DFT results

- Zn4Sn4PNAs6 in P1: SevenNet-0+D3(BJ) (machine-learned potential) ΔE_f -0.08 eV per atom
- lead zinc selenide PbZnSe2 in Pmc21: DFT-HSE06 ΔE_f -0.63 eV per atom
- NiOBr in Pmmn: r2SCAN+rVV10 ΔE_f -0.87 eV per atom
- Hf3Nb3Ir2 intermetallic in Pmm2: PET-OMat-S (machine-learned potential) ΔE_f -0.44 eV per atom
- Pd3In intermetallic in Fm-3m: optB86b-vdW ΔE_f -0.41 eV per atom [measured: Pd3In (I4/mmm): formation enthalpy = -212.6 kJ/mol (powder, 320 K, liquid-tin solution calorimetry)]
- HgCu5 intermetallic in Amm2: PET-MAD-S 1.6 (machine-learned potential) ΔE_f 0.14 eV per atom
- NiCo3Al4 intermetallic in P4/mmm: WC (remark: doubtful: it includes the strain energy of another functional's geometry) ΔE_f -0.61 eV per atom
- HgPb4SeTe4 in I4/mmm: vdW-DF-cx (remark: doubtful: it includes the strain energy of another functional's geometry) ΔE_f -0.28 eV per atom
- Li4MnVAs3O12 in P1: DFT-PBEsol ΔE_f -1.70 eV per atom
- InAlW2O8 in P-3m1: DFT-r2SCAN ΔE_f -2.32 eV per atom
- AgAuIn4 in Ama2: DFT-PBEsol ΔE_f -0.06 eV per atom
- Ti4TaS7Se3 in P3m1: HSE06+D3(BJ) (remark: doubtful: it includes the strain energy of another functional's geometry) ΔE_f -1.39 eV per atom
- Zr4TiAl3 intermetallic in Fmmm: optPBE-vdW (remark: doubtful) ΔE_f -0.33 eV per atom
- Ti3Ru intermetallic in Immm: vdW-DF (remark: doubtful: it includes the strain energy of another functional's geometry) ΔE_f -0.40 eV per atom
- iron digermanide in I4/mcm: SCAN+rVV10 ΔE_f -0.05 eV per atom
- Sc3AsOS2 in C2/m: MACE-MPA-0 (machine-learned potential) ΔE_f -2.05 eV per atom